Computed values

## Ag2F7InMn (Imma)
PBE+U results
formation energy: -2.29 eV atom⁻¹

## C4HfSi3 (P3m1)
MACE-MPA-0 (machine-learned potential) results
lowest Γ-point phonon frequency excluding acoustic modes (imaginary reported as negative): 32.86 cm-1

## AlGa4InP6 (P3m1)
DFT-r2SCAN results
remark: doubtful
average electron effective mass: 0.20 mₑ

## Ba2O6SnZr (P4/mmm), +2.4% biaxial strain in the (110) plane
DFT (LDA) results
computed minimum direct band gap: 3.152 eV
measured: unstrained BaZr0.5Sn0.5O3 (alloy, Pm-3m): band gap 4.2 eV (UV-vis diffuse reflectance at room temperature)

## Chevrel-phase LiMo6Se8, -3% biaxial strain in the (0001) plane
GFN1-xTB (tight binding) results
mean atomic volume: 19.8 Å^3/atom

## Co3Cu3Sn2 (Pmm2)
SevenNet-0 (machine-learned potential) results
remark: without LO-TO splitting
highest Γ-point phonon frequency: 218 cm-1

## AgCuInRu (Pmmm)
SevenNet-0 (machine-learned potential) results
bulk modulus: 129 GPa

## C6Hf2Ta3W (C2)
DFT-PBE results
average DOS within approximately ±0.4 eV of the Fermi level: 0.299 states/eV per atom

## melilite-type La2N4O3Si3
DFT-r2SCAN results
bulk modulus: 163 GPa

## Ge6PbSi5 (P3m1)
DFT-r2SCAN results
mass density: 4.768 g/cc
mean distance to the closest neighbouring atom: 2.430 Å
a-axis lattice constant: 3.973 Å
unit-cell parameter c: 19.96 Å
mean distance d_avg of the 4 nearest atoms from the Pb site: 2.640 Å

## MnSe2 (Pa-3), spins ferromagnetic
SCAN results
remark: doubtful
mean atomic volume: 20.1 Å^3/atom

## HfNb2O8Ti (Pm)
DFT-PBEsol results
mean atomic volume: 11.5 Å^3/atom

## AlGaInSb3 (Imm2)
DFT-PBE results
remark: doubtful
G_Hill: 23.62 GPa
Young's modulus (Voigt–Reuss–Hill average): 59.45 GPa
ν_H: 0.259
empirically estimated Vickers hardness: 3.567 GPa
speed of sound (longitudinal, polycrystalline): 3.823 km/s
speed of sound (shear waves, polycrystal): 2.182 km/s

## D019 GaTi3 (P63/mmc), +1.5% biaxial strain in the (0001) plane, other dimensions held
PET-OMat-S (machine-learned potential) results
remark: without LO-TO splitting
highest Γ-point phonon frequency: 260 cm-1

## Ni6SiTe2 (I4mm)
PET-OMat-S (machine-learned potential) results
mean atomic volume: 14.4 Å^3/atom

## RbKFeF4 (P4/mmm)
PBE+U results
magnetic moment per atom: 0.00 μB per atom

## InGaAs2 (P3m1), -1.5% biaxial strain in the (0001) plane, other dimensions held
DFT-PBE results
strain energy: 5.210 meV per atom
mean biaxial stress (tension positive): -2.087 GPa

## Al8AsP7 (R3m)
PET-OMAD-S (machine-learned potential) results
C44: 37.20 GPa
ν_H: 0.278
empirically estimated Vickers hardness: 6.359 GPa
speed of sound (longitudinal, polycrystalline): 7.348 km/s
speed of sound (shear waves, polycrystal): 4.073 km/s
elastic Debye temperature θ_D: 491.5 K

## hcp Mg (P63/mmc), +2.25% uniaxial strain along [11-20]
MACE-MPA-0 (machine-learned potential) results
lowest Γ-point phonon frequency excluding acoustic modes (imaginary reported as negative): 117.0 cm-1

## BLuNi2 (P6222)
DFT-PBE results
formation energy: -0.56 eV atom⁻¹

## wurtzite AsGa, +1.5% biaxial strain in the (0001) plane, other dimensions held
GW (G0W0@PBE) results
computed minimum direct band gap: 0.975 eV
measured: unstrained AsGa (F-43m): band gap 1.4 eV (300 K)

## Mn6SnGeC2 (P4/mmm), +3% uniaxial strain along [001]
DFT-PBE results
magnetic moment per atom: 0.76 μB per atom
measured: unstrained MnSn0.166667Ge0.166667C0.333333 (alloy, Pm-3m): saturation moment per atom 0.144 μB (1.8 K, isothermal magnetization M(H))

## Al6NbTi (C2/m), -2% biaxial strain in the (100) plane
DFT (LDA) results
maximum distance from Ti to its first-shell neighbors: 2.845 Å
perpendicular strain ε_⊥ along the (100) normal: 0.761 %

## Co6Ge6Ti (P6/mmm)
DFT-PBEsol results
average DOS within approximately ±0.4 eV of the Fermi level: 0.789 states/eV per atom